[MACE-MPA-0 (machine-learned potential)] IrRuO₄ (P2₁/c, No. 14): lowest optical phonon frequency at Γ (imaginary shown as negative) = 151.6 cm-1
[PET-OMAD-S (machine-learned potential)] MoW₂O₉ (Cmmm, No. 65): polycrystalline shear modulus in the Voigt-Reuss-Hill approximation = 108.1 GPa, VRH-averaged elastic modulus E = 268.4 GPa
[PBE+D3(BJ)] AlGaP₂ (Pmc2₁, No. 26), uniaxially strained by -1.2% along [001]: hole conductivity effective mass (directional harmonic mean) = 0.324 m₀
[SevenNet-0 (machine-learned potential)] rhombohedral BiBa₂SbO₆: mean atomic volume = 16.3 Å³ per atom [measured: volume 15.66 Å³/atom (diffraction)]